DFT results

## SrBrCl (P4/mmm), 2 + 2 superlattice
DFT-HSE06 results
calculated Eg: 5.29 eV

## Mg₅CdSe₆ (#157)
DFT-HSE06 results
calculated Eg: 3.28 eV

## ordered Ge₀.₁₂₅Si₀.₈₇₅ (#35)
revM06 results
calculated Eg: 1.75 eV

## PtSnS (Pca21)
DFT (LDA) results
calculated Eg: 0.45 eV

## Nb2CP2 (C2/m)
PBEsol+DMFT results
calculated Eg: 0.00 eV

## CuIrGeS4 (Imma)
DFT-r2SCAN results
calculated Eg: 0.76 eV

## TaAuPtPd (I-4m2)
DFT-HSE06 results
calculated Eg: 0.00 eV

## CaZr₂SeO₈ (#65)
DFT-HSE06 results
calculated Eg: 2.97 eV

## CaZnHf₂O₆ (#44)
GW (G₀W₀@PBEsol) results
calculated Eg: 4.78 eV

## lead(IV) oxide (#58), under 4.5 GPa
WC results
calculated Eg: 0.21 eV
expt.: PbO2 (β, P42/mnm) at ambient pressure: optical gap = 1.7 eV

## dititanium nitride (#164)
r2SCAN+SOC results
calculated Eg: 0.00 eV

## Nb3Ir (Pm-3n), +0.5% biaxial strain in the (001) plane
DFT-r2SCAN results
calculated Eg: 0.00 eV
expt.: unstrained Nb3Ir (Pm-3n): band gap = 0 eV (a metal, no gap)

## YScIn2N4 (R3m), -3% uniaxial strain along [0001]
MS-PBEl results
calculated Eg: 1.54 eV

## LaLuScCd3 (I4/mmm)
N12 results
calculated Eg: 0.00 eV

## PtTiNb₂S₈ (#156)
r2SCAN+D3(BJ) results
calculated Eg: 0.00 eV

## BaSrCrTaO₆ (#216)
TM results
remark: not the ground state
calculated Eg: 1.33 eV

## Pb₇STe₆ (#166)
DFT-PBEsol results
calculated Eg: 0.52 eV

## Al₂BP₃ (#156), ε = +3% along [0001], all other strain components zero
EV93 results
calculated Eg: 1.40 eV

## InGaBP3 (P63mc)
HSE12 results
calculated Eg: 0.94 eV

## K₄CdN₂ (#166)
DFT-HSE06 results
calculated Eg: 1.12 eV

## tantalum monoarsenide (#109), under 8 GPa
DFT-PBEsol results
calculated Eg: 0.00 eV

## RbH₂I (#59), in the CsH₂I lattice
DFT-r2SCAN results
calculated Eg: 4.85 eV

## chromium diarsenide (#58)
DFT (LDA) results
remark: not the ground state
calculated Eg: 0.00 eV

## Mg₃Cd₂HgS₆ (#156)
DFT-HSE06 results
calculated Eg: 2.07 eV